First-principles data

PBE+D3(BJ) gives GaSrSiH [P3m1, No. 156] (+3.6% (0001) biaxial strain) a volume per atom of 19.2 Å³ per atom. In the lab, unstrained GaSrSiH (P3m1) shows a volume of 19.00 Å³/atom (diffraction).
PET-OMAD-S (machine-learned potential) gives alpha-CsCl [Pm3̄m, No. 221] a volume per atom of 33.5 Å³ per atom. As measured, it has a volume of 35.04 Å³/atom (diffraction).
MEAM (force field) predicts that wurtzite AlN (+2% (0001) biaxial strain) has a volume per atom of 10.6 Å³ per atom. In the lab, unstrained AlN (P63mc) shows a volume of 10.43 Å³/atom (diffraction).
r2SCAN predicts that D022 Al₃Nb [I4/mmm, No. 139] has a volume per atom of 15.8 Å³ per atom.
optB88-vdW predicts that tetragonal TiPbO₃ [P4mm, No. 99] (+0.8% (001) biaxial strain) has a volume per atom of 12.9 Å³ per atom. In experiments on unstrained TiPbO3 (P4mm), the volume is 12.68 Å³/atom (298 K, diffraction).
PBE predicts that AgAlS2 [P3m1] (-0.75% uniaxial strain along [0001]) has a volume per atom of 18.6 Å³ per atom. Experiment gives unstrained AgAlS2 (P3m1) a volume of 18.14 Å³/atom (diffraction).
PBEsol gives rorisite (CaFCl) [P4/nmm] (at 6 GPa) a volume per atom of 15.3 Å³ per atom. Experiment gives CaFCl (P4/nmm) at ambient pressure a volume of 17.23 Å³/atom (diffraction).
PBEsol predicts that AuCu3-type Tl₃La has a volume per atom of 27.5 Å³ per atom.
PBE gives rock-salt LaSe [Fm-3m] a volume per atom of 28.7 Å³ per atom. In experiments on LaSe (Fm-3m), the volume is 27.82 Å³/atom (diffraction).
r2SCAN gives TaWGe₂Si₂ [P4/mmm, No. 123] a volume per atom of 14.7 Å³ per atom.
LDA predicts that AgPt [P-3m1] has a volume per atom of 15.2 Å³ per atom.
PET-MAD-S 1.6+D3(BJ) (machine-learned potential) predicts that ZnO [F4̄3m, No. 216] has a volume per atom of 11.7 Å³ per atom. When ZnO (P63mc) is measured, the volume is 11.90 Å³/atom (298 K, diffraction).